formula, symmetry, case, functional, remark, result, experiment
La₃Te₂S (101̄0) surface, P3̄m1, 11.2 Å film, LDA, doubtful: it includes the strain energy of another functional's geometry, surface energy 1.1 J/m2, -
TiCu₂, P6₃/mmc, "Zn dopant on a Cu site (ZnCu) (site 1 of 2), 1 in 24", r2SCAN+D3(BJ), -, density of states within about 0.4 eV of the Fermi level 0.740 states/eV per atom; spin polarisation near the Fermi level 17.17 %; net spin moment of the cell 20.32 μB; largest spin moment on one atom 1.278 μB, -
V₂Sn₃S₁₀, C2/m, -, rVV10, -, lowest optical phonon at the zone centre (negative if imaginary) -92.70 cm⁻¹, -
HfWPd₂Si₂, Pmn2₁, -, SCAN+rVV10, -, formation energy -0.6 eV/atom, -
YPtAu₂ (1 0 0) surface, I4/mmm, 4.1 Å film, SOGGA, doubtful: it includes the strain energy of another functional's geometry, surface energy 1.6 J/m2, -
ordered In₀.₅Ga₀.₅As (0 1 0) surface, Amm2, 8.2 Å film, HSE06, -, density of states within about 0.2 eV of the Fermi level 0.289 states/eV per atom, -
TaNbRu₄Co₂, Pmm2, "neutral Ru vacancy defect (VRu) (site 3 of 4), 32-atom cell, from the pure elements", WC, doubtful: it includes the strain energy of another functional's geometry, formation energy 2.6 eV, -
NbSn₂ (1 0 0) surface, I4/mmm, 9.1 Å film, HSEsol, doubtful: it includes the strain energy of another functional's geometry, surface energy 1.8 J/m2, -
Na4AgI5, R-3m, "neutral I vacancy (site 1 of 3), 30-atom cell", HISS, -, calculated widest gap near the Fermi level 2.840 eV; calculated gap between filled and empty levels 0.354 eV; net spin moment of the cell 1 μB; largest spin moment on one atom 0.031 μB, -
Pt4Ag2Se5S, Cm, -, TPSS, doubtful: it includes the strain energy of another functional's geometry, energy of mixing from Pt2AgSe3 and Pt2AgS3 in the P-3m1 structure 2.649 meV/atom, -
La3Pt2CuIn3, P-62m, "(10-10) surface, 20.0 Å film", HSE06, -, work function 2.7 eV, -
4H-germanium, -, "substitutional Ru dopant (RuGe) (site 2 of 2), 1 in 32", BLYP, doubtful: it includes the strain energy of another functional's geometry, substitution energy 0.8 eV, -
cubic rubidium hexafluorotitanate, -, "neutral interstitial Ti (Tiᵢ), 36-atom cell, from the pure elements", r2SCAN+D3(BJ)-ATM, "doubtful: the run may have ended in a false, metastable or unconverged electronic or spin state", formation energy 0.2 eV, -
Hf₂NbZr₃GeSi₂, Amm2, -, r2SCAN+rVV10, -, density of states within about 0.4 eV of the Fermi level 0.404 states/eV per atom, -
potassium dichloroiodate, R3̄m, "neutral I on the Cl site (ICl), 28-atom cell", PBEsol, -, calculated widest gap near the Fermi level 1.941 eV; calculated gap between filled and empty levels 1.941 eV, -
NbPtS₂Te₂, -, 2D form, WC, doubtful, work function 4.6 eV, -
Ti₃GeC (1 1 0) surface, Cmcm, 6.0 Å film, PBEsol, -, surface energy 2.7 J/m2, -
tin monosulfide, Cmc2₁, -, r2SCAN+rVV10, -, volume 25 Å³/atom, SnS (Pnma): volume = 24.54 Å³/atom (diffraction)
BaTlAs, P3m1, -, HSE06, -, calculated smallest direct gap 1.415 eV; hole mass (harmonic mean over directions) 0.290 m_e, -
Ti₃FeIr₂ (1 1 0) surface, P4/mmm, 10.3 Å film, HSE06, -, work function 4.6 eV, -
SnZrBr₆, C2/m, "2D form, 1 layer", HSE06+D3, -, calculated band gap 2.7 eV, -
Cs₂AgF₅, P4/mmm, -, PBEsol, -, shear modulus (Hill average) 7.95 GPa; Young's modulus (Hill average) 20.87 GPa; elastic constant C11 30.57 GPa; elastic constant C12 5.29 GPa; elastic constant C13 15.75 GPa; elastic constant C33 40.01 GPa, -
lithium hexafluorostannate, P321, -, r2SCAN, -, formation energy -3.0 eV/atom, -
Ba2PtAl2, R-3m, "(11-20) surface, 8.6 Å film", PBEsol, -, surface energy 0.7 J/m2, -